In the lab, SbS24I3 (R3m) shows a band gap of 2.52 eV. At the r²SCAN+SOC level, SbS₂₄I₃ (R3m, No. 160) shows a r²SCAN energy gap with spin-orbit interaction of 2.46 eV.
According to r²SCAN+SOC, CaCdBr₄ (C2/m, No. 12) has a r²SCAN energy gap with spin-orbit interaction of 3.52 eV.
At the r²SCAN+SOC level, Sn₂OBr₂ (C2/m, No. 12) shows a r²SCAN energy gap with spin-orbit interaction of 1.68 eV.
Experiment gives MgNb2O6 (Pbcn) an optical gap of 4.2 eV (single crystal, 15 K, optical absorption edge). According to r²SCAN+SOC, MgNb2O6 (P42/mnm) has a r²SCAN energy gap with spin-orbit interaction of 2.62 eV.
At the r²SCAN+SOC level, CaAuScTe₃ (Cmcm, No. 63) shows a r²SCAN energy gap with spin-orbit interaction of 0.31 eV.
At the r²SCAN+SOC level, LiWSbO6 (Pbcn) shows a r²SCAN energy gap with spin-orbit interaction of 3.27 eV.
According to r²SCAN+SOC, PtSnO₄ (I4₁md, No. 109) has a r²SCAN energy gap with spin-orbit interaction of 1.28 eV.
According to r²SCAN+SOC, C₇H₆CuIN₄ (P1̄, No. 2) has a r²SCAN energy gap with spin-orbit interaction of 1.41 eV.
According to r²SCAN+SOC, Cu₂SnTe₂ (C2/c, No. 15) has a r²SCAN energy gap with spin-orbit interaction of 0.24 eV.
According to r²SCAN+SOC, ZnInON (Pmc2₁, No. 26) has a r²SCAN energy gap with spin-orbit interaction of 0.47 eV.
At the r²SCAN+SOC level, Li2Tl(CO3)(PO4) (P21/m) shows a r²SCAN energy gap with spin-orbit interaction of 2.15 eV.
At the r²SCAN+SOC level, BaAlIO₆ (P312, No. 149) shows a r²SCAN energy gap with spin-orbit interaction of 3.58 eV.